wurtzite GaN in P63mc, +1.2% uniaxial strain along [11-20]; HSE06; theoretical minimum direct energy gap: 3.175 eV; strain energy per atom: 1.608 meV per atom; uniaxial stress σ (positive in tension): 3.654 GPa; vs experiment: unstrained GaN (wurtzite, P63mc): band gap = 3.45 eV (298 K)
PtIn2 in Fm-3m, +2.4% biaxial strain in the (111) plane, other dimensions held; LDA (remark: without LO-TO splitting); highest Γ-point phonon frequency: 136 cm-1
BeZnTe<sub>2</sub> in P-4m2, +1.6% uniaxial strain along [110], other dimensions held; r2SCAN; ⟨d<sub>NN</sub>⟩: 2.532 Å; minimum first-shell distance around Te: 2.497 Å; longest Te–X distance (X = first-shell neighbor): 2.635 Å
Heusler ScCu<sub>2</sub>In in Fm-3m; LDA; mean atomic volume: 15 Å^3/atom; vs experiment: volume = 16.09 Å³/atom (diffraction)
V<sub>2</sub>O<sub>2</sub>IBr<sub>3</sub> in P1; TM (remark: doubtful: it includes the strain energy of another functional's geometry); E<sub>f</sub>: -1.5 eV/atom
beta-RbCuC<sub>2</sub>; MACE-MPA-0 (machine-learned potential) (remark: without LO-TO splitting); highest Γ-point phonon frequency: 1870 cm-1; vs experiment: RbCuC2 (P42/mmc): highest zone-centre phonon = 1949 cm⁻¹ (powder, FT-Raman)
Na<sub>2</sub>CdCl<sub>4</sub> in Cmmm; PBEsol; E<sub>f</sub>: -1.5 eV/atom
WZrC<sub>2</sub> in R-3m; r2SCAN; ρ<sub>0λ</sub> within the basal plane: 11.59 10⁻¹⁶ Ω m²; c-axis resistivity–mean free path product: 15.05 10⁻¹⁶ Ω m²